First-principles data

Calculations on TiMn2Ga (Fm-3m) (+2.4% biaxial strain in the (001) plane) with DFT (PBEsol) (remark: doubtful) yield a near-Fermi-level density of states (DOS, window half-width ≈ 0.2 eV) of 0.552 states/eV per atom, an average Fermi velocity of 1.904 10⁵ m/s, a degree of spin polarisation around E_F of -81.53 %, a maximum spin magnetic moment on a single atom of 1.797 Bohr magnetons, a strain-induced change in total energy of 11.53 meV/atom and an average of the two in-plane principal stresses (tension taken as positive) of 6.188 GPa.

Calculations on Sc₆WO₁₂ (R3̄) (+5.4% [11̄00]/[0001] shear strain) with HSE06 hybrid DFT yield a mean nearest-neighbour (NN) spacing of 1.988 Å, a shortest center-to-vertex distance in the O coordination polyhedron of 1.894 Å and a largest O–ligand distance in the first coordination shell of 2.234 Å.

With PET-OMat-S+D3(BJ) (machine-learned potential), we obtain for In₂Al₂PAs₃ (R3m) a lowest q = 0 optical phonon frequency ν_opt (minus sign if imaginary) of 38.84 cm⁻¹.

With HSE06 hybrid DFT, we obtain for AgHg₂GaTe₄ (I4̄2m) ((001) in-plane biaxial strain of -2.4%) a cell volume per atom of 32 Å3/atom.

When Ta3B4 (Immm) is measured, the density is 13.6 g/cm³ (Nb3B4 type, X-ray) and a = 3.133 Å (on the paper's own axes). With r2SCAN meta-GGA, we obtain for Ta3B4 (Immm) a calculated density of 13.49 g/cm^3, a mean nearest-neighbour (NN) spacing of 2.063 Å, a lattice parameter a of 3.135 Å, a b of 3.285 Å, a c-axis lattice parameter of 14.01 Å and an average distance from the Ta site to the atoms in its nearest-neighbour shell of 2.426 Å.

Calculations on wurtzite MgSe (P6₃mc) (+1.5% [11̄00] uniaxial strain) with r2SCAN meta-GGA (remark: without LO-TO splitting) yield a maximum zone-center phonon frequency (no LO-TO splitting) of 297 cm⁻¹.

Calculations on AcLaTl₂Se₂S₂ (P2/m) with MACE-MPA-0 (machine-learned potential) yield a bulk elastic modulus of 35 GPa.

Calculations on Mg₂AlGa₃O₈ (R3̄m) (+3% [112̄0]/[11̄00] shear strain) with PBEsol+D3 yield a strain-induced change in total energy of 2.663 meV/atom and a shear stress σ_s of 2.764 GPa.

In experiments on SrO (Fm-3m), the highest zone-centre phonon is 224.2 cm⁻¹ (TO mode). Calculations on rock-salt SrO (Fm-3m) with DFT (PBEsol) (remark: without LO-TO splitting) yield a maximum zone-center phonon frequency (no LO-TO splitting) of 206 cm⁻¹.

With r2SCAN meta-GGA, we obtain for Mg₄NbS₃O₂ (Cm) a near-Fermi-level density of states (DOS, window half-width ≈ 0.4 eV) of 0.415 states/eV per atom and a maximum zone-centre vibrational frequency of the computational cell of 467.5 cm⁻¹.

With PET-OMat-S (machine-learned potential), we obtain for Fe₂Co₂PtNi (P4/mmm) a modulus of rigidity (Hill average) of 50.72 GPa, a Young's modulus (Voigt–Reuss–Hill average) of 138.9 GPa, a c11 of 196.7 GPa, a c12 of 180.9 GPa, a c13 of 157.0 GPa and a c33 of 218.1 GPa.

With DFT (PBEsol), we obtain for SrAgI5Br (P1) a cell volume per atom of 40 Å3/atom.

With HSE06 hybrid DFT, we obtain for NbZnPt₂ (P4/mmm) a bulk elastic modulus of 220 GPa.

Calculations on MgNi₂P₂ (I4/mmm) with PBEsol+DMFT yield a largest screened d-shell local moment in the paramagnetic phase of 0.051 Bohr magnetons, a largest equal-time local magnetic moment of any d shell of 0.954 Bohr magnetons and a QP mass enhancement of 1.172.

With HSE06 hybrid DFT, we obtain for Ta₂Ni₃Rh (R3̄m) a lowest q = 0 optical phonon frequency ν_opt (minus sign if imaginary) of -36.49 cm⁻¹.

With MACE-MPA-0 (machine-learned potential), we obtain for LaPdGeN (P4/nmm) a bulk elastic modulus of 98 GPa.

Calculations on BaSrPCl (R3m) with DFT (PBEsol) yield a formation energy of -1.7 eV atom⁻¹.

With HSE06 hybrid DFT, we obtain for Rb₄SnP₂ (R3̄m) a bulk elastic modulus of 10 GPa.

Calculations on Ga₄PAsSb₂ (P3m1) with PET-OMat-S (machine-learned potential) yield a cell volume per atom of 26 Å3/atom.

Experimentally, Ti0.6Mo0.4 (alloy, bcc (β), Im-3m) has a Debye temperature of 365 K (calorimetric, low-temperature specific heat). With DFT (PBEsol), we obtain for Ti₃Mo₂ (R3̄m) a c33 of 267.6 GPa, a c44 of 59.20 GPa, a Poisson's ratio (Voigt–Reuss–Hill average) of 0.345, a longitudinal sound velocity v_l (polycrystalline) of 5.804 km s⁻¹, a polycrystalline transverse sound velocity of 2.822 km s⁻¹ and a θ_D from the mean sound velocity of 376.9 K.

With r2SCAN+D3(BJ), we obtain for TaO2H (R3m) a cell volume per atom of 10 Å3/atom.

Calculations on Cd₂SO (P4̄m2) with r2SCAN meta-GGA yield a calculated density of 5.531 g/cm^3, a mean nearest-neighbour (NN) spacing of 2.311 Å, an average bond length from S to its 4 closest atoms of 2.514 Å and an average bond length from O to its 4 closest atoms of 2.244 Å.

With DFT (PBEsol), we obtain for TiSiC₂ (R3m) ((0001) in-plane biaxial strain of -1%) (remark: without LO-TO splitting) a maximum zone-center phonon frequency (no LO-TO splitting) of 820 cm⁻¹.

Experimentally, Bi2S3 (Pnma) has a smallest direct gap of 1.7 eV (electrodeposited film). Calculations on stibnite-type Bi₂S₃ ((100) in-plane biaxial strain of +0.75%) with GW (G0W0@r2SCAN) yield a calculated E_g (direct) of 1.921 eV.